Simulation summary

[SevenNet-l3i5 (machine-learned potential)] Na3AgO3 [P42/mnm]: elastic stiffness c44 = 13.48 GPa, Poisson's ratio (Voigt–Reuss–Hill average) = 0.368
[HSE06 hybrid DFT] Cu2CdSnTe4 [I-42m]: calculated minimum vertical band gap = 0.654 eV
[PW91] SnMgN2 [P3m1]: lowest q = 0 optical phonon frequency ν_opt (minus sign if imaginary) = 129.8 cm-1
[DFT (PBEsol)] TaAlBa2O6 [P4/mmm]: Voigt–Reuss–Hill shear modulus = 114.4 GPa, E_VRH = 280.9 GPa, elastic stiffness c11 = 341.6 GPa, elastic stiffness c12 = 105.6 GPa, elastic stiffness c13 = 106.3 GPa
[r2SCAN meta-GGA] ordered Zr0.25Ti1.75N [Amm2]: mean atomic volume = 12.8 A^3/atom
[DFT (PBEsol)] CoFeMn [P3m1], uniaxial ε_[11-20] = +2.4%, ε⊥ = 0 (remark: doubtful): electronic DOS in a window of about ±0.2 eV centered on the Fermi energy = 1.384 states/eV per atom, mean Fermi velocity ⟨vF⟩ = 2.871 10⁵ m/s, spin polarisation in the vicinity of the Fermi level = -6.40 %, largest on-site spin moment = 0.912 μB, strain energy per atom = 8.812 meV per atom, σ (uniaxial, tension positive) = 11.27 GPa
[MACE-MPA-0 (machine-learned potential)] Co9NbTa2 [R3m]: Voigt–Reuss–Hill shear modulus = 101.7 GPa, E_VRH = 266.9 GPa, elastic stiffness c11 = 401.4 GPa, elastic stiffness c12 = 183.1 GPa, elastic stiffness c13 = 144.8 GPa, elastic stiffness c33 = 385.2 GPa
[DFT (PBEsol)] cubic PbRbI3 [Pm-3m]: electron effective mass = 0.15 m_e
[optB88-vdW] Ga2NP [P3m1]: electronic DOS in a window of about ±0.2 eV centered on the Fermi energy = 0.090 states/eV per atom
[DFT-LDA] ZnPbNCl [P3m1], +3% biaxial strain parallel to (0001), zero out-of-plane strain: hole conductivity effective mass (directional harmonic mean) = 1.302 m_e
[revPBE] rutile (TiO2), +0.5% equibiaxial strain in (001) (remark: without LO-TO splitting): maximum zone-center phonon frequency (no LO-TO splitting) = 747 cm-1; vs observed: unstrained TiO2 (rutile, P42/mnm): highest zone-centre phonon = 24.78 THz (B2g mode, Raman scattering)
[DFT (PBE)] MnDySi [Pnma] (remark: doubtful): electronic DOS in a window of about ±0.4 eV centered on the Fermi energy = 1.954 states/eV per atom, spin polarisation in the vicinity of the Fermi level = -72.03 %
[r2SCAN meta-GGA] rhombohedral NbKO3 [R3m] (remark: doubtful: it includes the strain energy of another functional's geometry): relative total energy (Amm2 phase taken as zero) = -0.71 meV per atom
[DFT (PBE)] MoTiCrN3 [P3m1], at the lattice parameters of CrTiZrN3: electronic DOS in a window of about ±0.2 eV centered on the Fermi energy = 0.488 states/eV per atom, spin polarisation in the vicinity of the Fermi level = -10.71 %, largest on-site spin moment = 2.619 μB
[PET-OMAD-S (machine-learned potential)] trigonal Te, +0.75% equibiaxial strain in (10-10): strain energy per atom = 0.952 meV per atom, mean biaxial stress (tension positive) = 0.557 GPa
[DFT (PBE)] AlLuLa2O6 [Pm] (remark: doubtful: it includes the strain energy of another functional's geometry): E_f = -3.34 eV atom⁻¹
[DFT (PBE)] WHfO4 [P21], uniaxial strain ε = +1.2% along [100]: strain energy per atom = 1.135 meV per atom, σ (uniaxial, tension positive) = 2.919 GPa
[r2SCAN meta-GGA] La2NiIn5Ga5 [I-4m2]: electronic DOS in a window of about ±0.4 eV centered on the Fermi energy = 0.302 states/eV per atom
[DFT (PBE)] IrPtGeSi [Pmn21], uniaxial strain ε = -1% along [010]: mean atomic volume = 15.6 A^3/atom
[BLYP+D3(BJ)] ordered In0.5AlGa0.5O3 [R3]: electron effective mass = 0.31 m_e
[DFT (PBEsol)] ordered SnSeTe0.25S0.75, 2D form, at the lattice parameters of Zr4Se4TeS3: electron affinity χ = 5.21 eV
[DFT (PBE)] AlV4C3 MAX phase: E_f = -0.51 eV atom⁻¹
[PET-MAD-S 1.6+D3(BJ) (machine-learned potential)] ordered Zr0.5Ti0.5O2 [Cmmm], uniaxial strain ε = -1.5% along [001] (remark: without LO-TO splitting): maximum zone-center phonon frequency (no LO-TO splitting) = 803 cm-1; vs observed: unstrained Zr0.5Ti0.5O2 (zirconium titanate, Zr/Ti disordered, Pbcn): highest zone-centre phonon = 790 cm⁻¹ (powder, Raman spectroscopy)
[DFT (PBE)] Zn3Cd2Mg2O7 [R3m], +1.2% equibiaxial strain in (0001): strain component in the direction normal to (0001) = -0.873 %
[TPSS] cubic TiBaO3 [Pm-3m]: calculated minimum vertical band gap = 1.940 eV; vs observed: band gap = 3.41 eV (thermal gap from high-temperature equilibrium conductivity (above 600 C), conductivity minimum vs PO2)
[PW91] HfVO4 [P-4m2], at 20 GPa: magnetization M = 0.17 Bohr magnetons per atom
[r²SCAN+rVV10] InAlP2 [R3m]: calculated bandgap = 1.50 eV; vs observed: Al0.5In0.5P (alloy, F-43m): smallest direct gap = 2.61 eV (film, 6e+17 carriers per cm³, p-type cladding layer in laser structure, photoreflectance)
[mBJ] beta-Si3N4 [P63/m]: electron effective mass = 0.53 m_e; vs observed: Si3N4 (amorphous): electron mass = 0.5 m_e (film, approximate value)
[r2SCAN meta-GGA] cubic SrF2 [Fm-3m], +0.5% biaxial strain in the (110) plane: strain energy per atom = 0.327 meV per atom, mean biaxial stress (tension positive) = 0.635 GPa
[r2SCAN meta-GGA] PbCdLi2 [Fm-3m] (remark: without LO-TO splitting): maximum zone-center phonon frequency (no LO-TO splitting) = 284 cm-1
[PET-OMat-S (machine-learned potential)] Zr5CN4 [R-3m]: E_f = -1.66 eV atom⁻¹
[DFT (PBE)] ordered KTa0.5Nb0.5O3 [P4/mmm]: mean atomic volume = 13.1 A^3/atom